DFT results

HSEsol predicts that orthorhombic Sb2SeS2 (Pnma) has a theoretical direct band gap of 1.69 eV, a theoretical electronic band gap E_g with SOC included of 1.54 eV, a mass per unit volume of 5.12 g cm⁻³ and an energy relative to the most stable decomposition products of 2 meV per atom. Experiment gives Sb2SeS2 (alloy, Pnma) a band gap of 1.42 eV (film, optical transmission).
r²SCAN+rVV10 gives Cd4MnSe5 (I-4) a net magnetization of 0.00 μB per atom.
r²SCAN gives orthorhombic LiCsF2 (Cmcm) a mass per unit volume of 4.24 g cm⁻³, an energy relative to the most stable decomposition products of 48 meV per atom and a cohesive energy per atom of 3.98 eV atom⁻¹.
r²SCAN+rVV10 gives monoclinic PdICl (Pc) a V/N of 26.8 A^3/atom.